Formula & Space group & Case & lab value & Method & Remark & Highest-frequency Γ mode without LO–TO splitting [cm-1] \\
\hline
Cs2BaCl4 & I4/mmm & - & - & PBEsol+D3 & without LO-TO splitting & 258 \\
TiCr₅ & C2/m & -1.6% equibiaxial strain in (010) & - & DFT-PBEsol & without LO-TO splitting & 374 \\
Sc2RuPt & P4/mmm & - & - & AM05 & without LO-TO splitting & 336 \\
NaS (sodium disulfide) & P-6m2 & - & NaS (P63/mmc): highest zone-centre phonon 450 cm⁻¹ (powder, Raman) & DFT-PBEsol & without LO-TO splitting & 429 \\
Li₃NbO₄ (lithium orthoniobate) & I4/mmm & pressurized to 6 GPa & - & DFT-PBEsol & without LO-TO splitting & 700 \\
ScNbO₄ (scandium niobate) & C2/m & (001) biaxial strain, ε_∥ = +2.4%, ε_⊥ = 0 & - & DFT-PBEsol & without LO-TO splitting & 823 \\
MgGeAs₂O₈ & C2/m & - & - & DFT-r2SCAN & without LO-TO splitting & 965 \\
LiMoOsAl & F-43m & - & - & PET-OMat-S (machine-learned potential) & without LO-TO splitting & 464 \\
VPt & P2₁/m & - & - & CHGNet 0.3.0 (machine-learned potential) & without LO-TO splitting & 208 \\
NbMoSiGe & Pmm2 & - & - & DFT-PBEsol & without LO-TO splitting & 399 \\
Be3ZnSe4 & P-43m & at 7.5 GPa & - & DFT-PBEsol & without LO-TO splitting & 608 \\
RbAgTiF₆ & P312 & at the lattice parameters of KAgTiF₆ & - & DFT-PBEsol & without LO-TO splitting & 586 \\